Calculated properties

| Compound | Space group | System | Theory | Remark | Result | lab value |
|---|---|---|---|---|---|---|
| manganese nickel fluoride MnNi$_3$F$_8$ | P2/m | ε$_{biax}$ = -0.8% in the (001) plane | LDA+U | - | max. atomic spin moment m$_s$ 4.624 μB | - |
| TaMoIn6 | P4/mmm | +1.5% biaxial strain in the (100) plane | PBE | - | max. atomic spin moment m$_s$ 0.968 μB; strain energy per atom 3.993 meV atom⁻¹; average in-plane normal stress (+ tensile, − compressive) 1.927 GPa | - |
| strontium manganese gallium fluoride SrMnGaF$_7$ | C2 | - | PBE+U | - | max. atomic spin moment m$_s$ 4.670 μB | - |
| zircon GdVO$_4$ | - | ε$_{biax}$ = -1% in the (001) plane | PBE | - | max. atomic spin moment m$_s$ 6.777 μB; strain energy per atom 2.171 meV atom⁻¹; average in-plane normal stress (+ tensile, − compressive) -2.227 GPa | - |
| gallium iron oxide GaFeO$_3$ | R32 | (11$\bar{2}$0) in-plane biaxial strain of +2.4%, no out-of-plane cell relaxation | PBE | not the ground state | max. atomic spin moment m$_s$ 4.031 μB; strain energy per atom 14.23 meV atom⁻¹; average in-plane normal stress (+ tensile, − compressive) 8.967 GPa | unstrained GaFeO3 (Pna21): ordered moment = 4.5 μB (for Fe, Fe2 site) |
| europium gold arsenide EuAuAs$_2$ | Cmce | - | PBE+U | - | max. atomic spin moment m$_s$ 6.680 μB | - |
| HfMoN$_2$F$_2$ | P$\bar{4}$m2 | - | rVV10 | - | max. atomic spin moment m$_s$ 1.783 μB | - |
| olivine-type MgMnGeO$_4$ | - | - | r2SCAN | - | max. atomic spin moment m$_s$ 4.570 μB | - |